crystal; symmetry; case; experimental value; theory; remark; result
kesterite-type Cu2NiGeS4; -; -; -; PET-OMat-S (machine-learned potential); -; bulk elastic modulus 76 GPa
trigonal BaSi2; P-3m1; -2.4% uniaxial strain along [0001]; unstrained BaSi2 (P-3m1): volume 25.20 Å³/atom (diffraction); PET-OMat-S (machine-learned potential); -; cell volume per atom 25.7 Å³ per atom
Zr3Ti6CN2; C2/m, #12; +1.6% equibiaxial strain in (001); -; TM; -; "density of states within about 0.4 eV of the Fermi energy 0.720 states/eV per atom; elastic strain energy 6.470 meV per atom; mean in-plane stress (negative in compression) 4.400 GPa"
RbMoSO6; P312, #149; -; -; DFT-r2SCAN; -; ΔHf -1.54 eV/atom
tin carbide (SnC); Imm2, #44; lattice parameters set to GeC values; -; PET-MAD-S 1.6 (machine-learned potential); -; frequency of the lowest Γ-point optical mode (negative values denote imaginary frequencies) 104.0 1/cm
calcium hafnium vanadium nitride (Ca2HfVN4); P2/m, #10; lattice parameters set to Ca2HfTaN4 values; -; r2SCAN+rVV10; -; "electron spin polarization in an energy window around EF 91.95 %; maximum site-projected spin moment 0.928 μ_B"
Sn2Pb2S3Se; Pmmm, #47; -; -; r2SCAN+SOC; doubtful: the cell and its end members may not have kept one structure; formation energy referenced to the Pmmm phases of Pb4S3Se and Sn4S3Se 7.643 meV per atom
Ca2SeH2; I4/mmm, #139; lattice parameters set to Sr2SeH2 values; -; DFT-HSE06; without LO-TO splitting; highest-frequency Γ mode without LO–TO splitting 898 1/cm
Ge3Sn3S2Se4; P-3m1, #164; -; -; DFT-r2SCAN; -; ΔHf -0.25 eV/atom
ordered AlSe0.75S0.25; Cm, #8; -; -; BEEF-vdW; -; cell volume per atom 26.1 Å³ per atom
Sr2CaAg intermetallic; P4mm, #99; -; -; HISS; doubtful; mean carrier speed at the Fermi energy 3.031 10⁵ m/s
Ta2Nb3C2N3; P-6m2, #187; lattice parameters set to Ta2Mo3C2N3 values; -; DFT-r2SCAN; -; density of states within about 0.2 eV of the Fermi energy 0.379 states/eV per atom
S; Cmcm, #63; at 4 GPa; S (orthorhombic (rhombic), Fddd) at ambient pressure: highest zone-centre phonon 473 cm⁻¹ (polycrystal, 300 K, Raman-active Ag internal mode, Raman scattering); r2SCAN+D3(BJ); without LO-TO splitting; highest-frequency Γ mode without LO–TO splitting 759 1/cm
CdZnSSe; P-4m2, #115; -; -; DFT-r2SCAN; -; "frequency of the lowest Γ-point optical mode (negative values denote imaginary frequencies) 42.74 1/cm; orientationally averaged electronic relative permittivity εr,∞ 6.010; mean long-wavelength refractive index 2.452"
InGaAl2Sb2As2; Cm, #8; +3.6% uniaxial deformation along [010]; -; DFT-HSE06; -; frequency of the lowest Γ-point optical mode (negative values denote imaginary frequencies) 46.40 1/cm
Bi2Sb2S2Te3Se; Cm, #8; -; -; r2SCAN+D3(BJ); -; cell volume per atom 30.0 Å³ per atom
In2AlSbAs2; Cm, #8; -; -; DFT-HSE06; -; ΔHf -0.36 eV/atom
lanthanum titanium indium oxide (La2TiInO6); R-3, #148; -; -; DFT-r2SCAN; doubtful; directionally averaged hole effective mass (harmonic mean) 5.477 m0
HfAg5 intermetallic; P4/mmm, #123; -; -; PET-OMat-S (machine-learned potential); -; bulk elastic modulus 90 GPa
Ta6NiPt3; Amm2; +1.5% biaxial strain in the (100) plane, other dimensions held; -; EAM (force field); -; "elastic strain energy 8.867 meV per atom; mean in-plane stress (negative in compression) 5.495 GPa"
ScAl4P5; I-4; -; -; SevenNet-l3i5 (machine-learned potential); -; cell volume per atom 22.0 Å³ per atom
α-NaAlO2; -; -; -; GW (G0W0 from r2SCAN); -; calculated bandgap 7.96 eV
gallium aluminum sulfide (GaAlS3); Cc, #9; +0.5% uniaxial deformation along [001]; -; DFT-PBEsol; -; calculated bandgap 2.16 eV
CoNiCu2; I-4m2; -; -; DFT-PBEsol; -; frequency of the lowest Γ-point optical mode (negative values denote imaginary frequencies) 198.3 1/cm
molybdenum gallium silicide (Mo6GaSi); Pm-3, #200; -; -; DFT-HSE06; -; calculated bandgap 0.00 eV
nickel zinc silicide (NiZn2Si); I-4m2, #119; -; -; DFT-r2SCAN; -; calculated bandgap 0.00 eV
BaZrO3; R-3; -; BaZrO3 (Pm-3m): static permittivity 39; r2SCAN+D3(BJ)-ATM; -; total (electronic + ionic) dielectric constant 14.8
HfZrTi2Nb2N6; Amm2, #38; -; -; DFT-r2SCAN; -; ΔHf -1.65 eV/atom
Li6ZrSn intermetallic; Amm2, #38; -; -; PET-OMat-S (machine-learned potential); -; frequency of the lowest Γ-point optical mode (negative values denote imaginary frequencies) 15.73 1/cm
zirconium niobium tantalum sulfide (ZrNb2TaS8); P3m1, #156; -; -; optPBE-vdW; -; density of states within about 0.4 eV of the Fermi energy 0.576 states/eV per atom
Sc4MoAl3 intermetallic; I4/mmm, #139; -; -; PET-OMat-S (machine-learned potential); without LO-TO splitting; highest-frequency Γ mode without LO–TO splitting 312 1/cm
TiFeNiAl; F-43m; +4.5% biaxial strain in the (001) plane; -; DFT-HSE06; doubtful; total magnetic moment per atom 0.25 Bohr magnetons per atom